DFT results

HSE06 hybrid DFT gives In2Al6Sb5As3 (P3m1) (-0.5% biaxial strain in the (0001) plane) a calculated band gap of 0.38 eV. DFT (PBEsol) predicts that HgCdSeTe (P3m1) has a volume of 31.5 Å³ per atom. MACE-MPA-0 (machine-learned potential) gives CaAuCdGe2 (I-4m2) a formation energy of -0.36 eV per atom. DFT-LDA predicts that Bi3S4 (R-3m) (+0.8% biaxial strain in the (0001) plane) has a calculated band gap of 0.00 eV. In experiments on Co0.5Mn0.5B (alloy, Pnma) at ambient pressure, the saturation moment per atom is 0.4245 μB (VSM). DFT (PBEsol) gives MnCoB2 (Pmc2_1) (at 4 GPa) a net magnetic moment of 0.47 μB per atom. r2SCAN meta-GGA predicts that W2Fe3Sb (P63/mmc) has a net magnetic moment of 1.32 μB per atom. r2SCAN meta-GGA predicts that K3Rb3H4F2 (C2) has a volume of 23.1 Å³ per atom. HSE06 hybrid DFT gives BeAs2 (C2/c) (at 4 GPa) a calculated smallest direct gap of 1.078 eV and a hole mass (harmonic mean over directions) of 0.213 m_e. r2SCAN+D3(BJ) gives TeSeO4 (P-1) a mean electron effective mass of 1.57 electron masses. PBEsol+DMFT predicts that Mn2Pt5Co (P3m1) (+3% biaxial strain in the (0001) plane) has a largest lasting moment of a d shell in the paramagnet of 3.818 μB and a largest instantaneous moment of a d shell of 3.938 μB. DFT (PBEsol) predicts that Pb7S3Se3Te (R3m) (-2% biaxial strain in the (0001) plane) has an energy relative to the unstrained cell of 5.512 meV/atom and a mean in-plane stress, positive in tension of -1.579 GPa. DFT (PBEsol) gives AgZn2ScSe4 (Pm) (remark: doubtful) a hole mass (harmonic mean over directions) of 0.484 m_e.